Computed values

We ran PBEsol on Ba2Pd6SiAs in R-3m and found that its volume is 20.7 Å³/atom.
We ran r2SCAN on rhombohedral PbSSeSn in R-3m and found that its volume is 27.0 Å³/atom.
We ran PBEsol on perovskite O3RuY and found that its volume is 11.2 Å³/atom.
When orthorhombic FeGaGe (iron gallium germanide) in Fddd is calculated with PBEsol, the volume is 13.8 Å³/atom.
We ran r2SCAN on tetragonal Ta5Mo4Pt intermetallic in P4/mmm and found that its volume is 16.7 Å³/atom.
We ran BEEF-vdW on orthorhombic Pt5Cu intermetallic in Cmmm and found that its volume is 15.4 Å³/atom.
When orthorhombic SrMg2Rh intermetallic in Cmcm is calculated with PBEsol, the volume is 23.7 Å³/atom.
When hexagonal HfRu6Zn intermetallic in P-6m2 is calculated with r2SCAN+rVV10, the volume is 14.2 Å³/atom.
We ran r2SCAN on NbV4Mn5 in P4/mmm and found that its volume is 12.2 Å³/atom.
We ran r2SCAN on orthorhombic CaCrNiP2 (calcium chromium nickel phosphide) in F222 and found that its volume is 15.7 Å³/atom.
When Cd2PbGeP4 in I-4 is calculated with MS-PBEl, the volume is 25.1 Å³/atom.
When CdS (F-43m) is measured, the volume is 24.81 Å³/atom (diffraction). When monoclinic CdS (cadmium sulfide) in Cm is calculated with PBEsol, the volume is 24.8 Å³/atom.
We ran r2SCAN on hexagonal YPdAs (yttrium palladium arsenide) in P63mc and found that its volume is 20.0 Å³/atom.
When TiVN2 in P4/mmm is calculated with LDA, the volume is 8.7 Å³/atom.
We ran r2SCAN on NbMoCo5Al in Amm2 and found that its volume is 11.9 Å³/atom.
When orthorhombic Ba4PdAu3 intermetallic in Pmm2 is calculated with MACE-MPA-0 (machine-learned potential), the volume is 34.0 Å³/atom.
When orthorhombic Lu3O4S3Y in Amm2 is calculated with PBEsol, the volume is 15.8 Å³/atom.
When monoclinic InGa3Al2P6 (indium gallium aluminum phosphide) in C2 is calculated with r2SCAN+D3(BJ)-ATM, the volume is 21.0 Å³/atom.
When tetragonal Nb4W5 intermetallic in I4/mmm is calculated with PET-OMat-S (machine-learned potential), the volume is 17.0 Å³/atom.
We ran r2SCAN on monoclinic Ca2Ti2SnO8 (calcium titanium tin oxide) in C2/m and found that its volume is 13.0 Å³/atom.
Measurements on RbCuC2 (P4/mmm) find a volume of 24.47 Å³/atom (diffraction). When RbCuC2 in P4/mmm is calculated with r2SCAN, the volume is 24.9 Å³/atom.
When rhombohedral V5Co8 intermetallic in R-3m is calculated with PBEsol, the volume is 11.2 Å³/atom.
When monoclinic AlBN2 in Pc is calculated with SevenNet-0 (machine-learned potential), the volume is 9.2 Å³/atom.
We ran r2SCAN on SrAuP in Cmc21 and found that its volume is 25.0 Å³/atom.
When Fe (Im-3m) is measured, the volume is 11.70 Å³/atom (8 K, diffraction). We ran r2SCAN on cubic Fe (iron) in Fm-3m (remark: doubtful) and found that its volume is 12.1 Å³/atom.
We ran r2SCAN on Cu8Al3 in C2/m and found that its volume is 12.1 Å³/atom.
We ran MACE-MPA-0 (machine-learned potential) on monoclinic ordered Ba0.75Sr0.25AgAs0.5Sb0.5 in Cm and found that its volume is 29.4 Å³/atom.
We ran r2SCAN on Mg4Pt2InAl in P-6m2 and found that its volume is 18.7 Å³/atom.
When Al3InO4 in Amm2 is calculated with MACE-MPA-0+D3(BJ) (machine-learned potential), the volume is 13.9 Å³/atom.
We ran SCAN+rVV10 on trigonal CInNSi in P3m1 and found that its volume is 12.5 Å³/atom.
We ran HSE06 on orthorhombic Ni3Pt3Al2 intermetallic in Fmmm (remark: doubtful: the cell isn't fully relaxed) and found that its volume is 13.2 Å³/atom.
When monoclinic Br4Cl2Rb5Tl in Cm is calculated with r2SCAN, the volume is 39.0 Å³/atom.